According to hybrid DFT (HSE06), Mg$_{2}$Sn$_{2}$SbPAs$_{2}$ (space group P1) has an a-axis length of 6.145 Å, a b of 6.155 Å, a lattice constant c of 12.01 Å, a mass density of 4.304 g/cm^3 and an average nearest-neighbour interatomic distance of 2.605 Å.
At the DFT (r2SCAN) level, NbPt3 (space group P21/m) (at 10 GPa) shows an a-axis length of 4.844 Å, a b of 5.510 Å, a lattice constant c of 9.241 Å, a mass density of 18.58 g/cm^3, an average nearest-neighbour interatomic distance of 2.733 Å and a shortest Nb–neighbor distance in the first coordination shell of 2.710 Å. Experiment gives NbPt3 (P21/m) b = 5.537 Å (on the paper's own axes).
At the hybrid DFT (HSE06) level, MgBeSnPbAs$_{4}$ (space group C2) shows an a-axis length of 8.253 Å, a b of 11.85 Å, a lattice constant c of 13.05 Å, a mass density of 5.418 g/cm^3, an average nearest-neighbour interatomic distance of 2.413 Å and a conventional unit-cell parameter β of 108.4 degrees.
According to DFT (r2SCAN), Si$_{13}$C (space group Imm2) (at 5 GPa) has an a-axis length of 3.672 Å, a b of 25.96 Å, a lattice constant c of 5.194 Å, a mass density of 2.530 g/cm^3, an average nearest-neighbour interatomic distance of 2.195 Å and a shortest Si–neighbor distance in the first coordination shell of 1.908 Å.
At the HSE06+D3 level, Cl (space group I-43m) (remark: doubtful: two programs disagree under rev-vdW-DF2) shows an a-axis length of 9.558 Å.
At the DFT (r2SCAN) level, Sr$_{5}$LaN$_{4}$ (space group C2/m) (-0.5% biaxial strain in the (100) plane) shows an a-axis length of 16.68 Å, a b of 3.778 Å, a lattice constant c of 7.727 Å, a mass density of 4.392 g/cm^3, an average nearest-neighbour interatomic distance of 2.559 Å and a shortest Sr–neighbor distance in the first coordination shell of 2.507 Å.
According to DFT (r2SCAN), Rb$_{3}$CoH$_{6}$ (space group Fm-3m) has an a-axis length of 8.498 Å, a mass density of 3.478 g/cm^3 and an average nearest-neighbour interatomic distance of 1.971 Å.
According to DFT-PBEsol, CsGdS$_{2}$ (space group P6$_{3}$/mmc) has an a-axis length of 4.082 Å, a lattice constant c of 15.82 Å, a mass density of 5.154 g/cm^3 and an average nearest-neighbour interatomic distance of 2.937 Å. Experiment gives it a = 4.111 Å.
According to DFT-PBEsol, Sc$_{3}$PtGa$_{5}$ (space group P-62m) has an a-axis length of 6.634 Å, a lattice constant c of 4.066 Å, a mass density of 7.272 g/cm^3 and an average nearest-neighbour interatomic distance of 2.635 Å.
According to DFT (r2SCAN), ZrNi$_{2}$In$_{5}$ (space group I4/mmm) (+0.5% biaxial strain in the (001) plane) has an a-axis length of 4.363 Å, a lattice constant c of 15.83 Å, a mass density of 8.627 g/cm^3, an average nearest-neighbour interatomic distance of 2.737 Å, a shortest In–neighbor distance in the first coordination shell of 2.621 Å and a longest In–neighbour distance in the first coordination sphere of 3.212 Å.
At the DFT-PBEsol level, SrCuMnGe$_{2}$ (space group I-4m2) (+3% uniaxial strain along [001]) shows an a-axis length of 4.170 Å, a lattice constant c of 10.75 Å, a mass density of 6.241 g/cm^3, an average nearest-neighbour interatomic distance of 2.622 Å, a shortest Mn–neighbor distance in the first coordination shell of 2.463 Å and a longest Mn–neighbour distance in the first coordination sphere of 2.463 Å.
According to DFT (r2SCAN), FeAuSb$_{4}$ (space group P2/m) (-1.5% biaxial strain in the (001) plane) has an a-axis length of 5.298 Å, a b of 3.857 Å, a lattice constant c of 6.581 Å, a mass density of 9.137 g/cm^3, an average nearest-neighbour interatomic distance of 2.527 Å and a shortest Fe–neighbor distance in the first coordination shell of 2.448 Å.
At the DFT (r2SCAN) level, wolframite-type MgMoO$_{4}$ (space group P2/c) shows an a-axis length of 4.683 Å, a b of 5.693 Å, a lattice constant c of 4.888 Å, a mass density of 4.696 g/cm^3, an average nearest-neighbour interatomic distance of 1.858 Å and a conventional unit-cell parameter β of 90.03 degrees.
According to HSE06+D3, HgGaCl4 (space group P-1) (at 4 GPa) has an a-axis length of 6.122 Å, a b of 6.057 Å, a lattice constant c of 8.895 Å, a mass density of 4.884 g/cm^3, an average nearest-neighbour interatomic distance of 2.222 Å and a shortest Ga–neighbor distance in the first coordination shell of 2.141 Å.
At the DFT (r2SCAN) level, Ta$_{11}$Cr (space group Cmmm) (at 12 GPa) shows an a-axis length of 4.546 Å, a b of 13.63 Å, a lattice constant c of 6.456 Å, a mass density of 16.96 g/cm^3, an average nearest-neighbour interatomic distance of 2.742 Å and a shortest Cr–neighbor distance in the first coordination shell of 2.701 Å.
According to DFT (r2SCAN), ZrPt$_{2}$Mg (space group P4$_{2}$/mmc) (remark: doubtful: the k-mesh, or the interpolation on it, may be too coarse) has an a-axis length of 6.454 Å and a lattice constant c of 6.695 Å.